ScRh$_{3}$ (No. 194) | r2SCAN+rVV10 | enthalpy of formation: -0.62 eV per atom; vs measured: ScRh3 (Pm-3m): formation enthalpy -207 kJ/mol, or -0.536 eV per atom (give or take 0.015, by direct synthesis calorimetry)
lithium indium ditelluride (No. 164), under 4 GPa | DFT-HSE06 | atomic volume: 24.5 Å^3/atom
MgHg$_{2}$Te$_{3}$ (No. 156) | GAM | bulk modulus K: 27 GPa
Mo$_{3}$Co (No. 223) | DFT-r2SCAN (remark: doubtful; without LO-TO splitting) | top zone-centre optical mode: 286 cm-1
V$_{2}$Cr$_{3}$ (No. 139), (110) biaxial strain, ε$_{∥}$ = +1%, ε$_{⊥}$ = 0 | DFT (LDA) | density of states within about 0.2 eV of the Fermi energy: 0.633 states/eV per atom | strain-induced change in total energy: 4.026 meV atom⁻¹ | half-trace of the in-plane stress tensor (compression negative): 5.622 GPa
La$_{4}$Al$_{4}$SeS (No. 12) | DFT-PBEsol | atomic volume: 25.2 Å^3/atom
GeSc2STe3 (R3m), +0.5% biaxial strain in the (0001) plane | rVV10 | atomic volume: 27.3 Å^3/atom
Cu4SSeTe2 (P3m1) | r2SCAN+rVV10+SOC | density of states within about 0.2 eV of the Fermi energy: 0.721 states/eV per atom
chalcopyrite silver indium ditelluride | revTPSS | theoretical bandgap: 0.30 eV; vs measured: band gap 1.0 eV (bulk)
Ti4PtCu (P4/mmm) | EAM (force field) | bulk modulus K: 123 GPa
MgZn4SeTe4 (Imm2), +2.4% uniaxial strain along [001] | DFT-HSE06 | theoretical bandgap: 2.17 eV
RaAu2Cl6 (Immm) | DFT-PBEsol | enthalpy of formation: -1.04 eV per atom
MgLu2GeO6 (R3), +1.2% biaxial strain in the (0001) plane | DFT-HSE06 | theoretical smallest valence-to-conduction band gap at the same k-point: 5.833 eV
MgHg$_{3}$S$_{2}$Te$_{2}$ (No. 38) | DFT-PBEsol | atomic volume: 29.2 Å^3/atom
RbMgCuSe2 (Cmme) | MS-B86bl | atomic volume: 29.0 Å^3/atom
chalcopyrite magnesium silicon arsenide, under 2 GPa | DFT-r2SCAN | atomic volume: 22.7 Å^3/atom
TaNb$_{5}$V$_{4}$ (No. 38) | DFT-PBEsol | bulk modulus K: 187 GPa
B-divanadium pentoxide, sheared by +3% between the [001] and [010] axes | evGW0@PBEsol | theoretical bandgap: 3.12 eV; vs measured: unstrained V2O5 (Pmmn): optical gap 2.31 eV (powder, diffuse reflectance)
Ba$_{2}$CuZn (No. 160), under 1.5 GPa | DFT-PBEsol | softest optical mode frequency at q = 0 (negative if unstable): 50.73 cm-1
In5NP2As2 (R3m), at 3 GPa | DFT-HSE06 | theoretical bandgap: 0.00 eV
rhombohedral tungsten(IV) sulfide, under 1 GPa | rev-vdW-DF2 (remark: without LO-TO splitting) | top zone-centre optical mode: 427 cm-1; vs measured: WS2 (P63/mmc): highest zone-centre phonon 438 cm⁻¹ (at 300 K, by infrared reflectance, on a pressed pellet)
LiSe$_{8}$ (No. 2) | r2SCAN+D3(BJ) | bulk modulus K: 15 GPa
IrRhPt$_{10}$ (No. 139) | PET-OMAD-S (machine-learned potential) | atomic volume: 14.8 Å^3/atom
YScZnAg (P4mm) | PET-MAD-S 1.6 (machine-learned potential) | enthalpy of formation: -0.35 eV per atom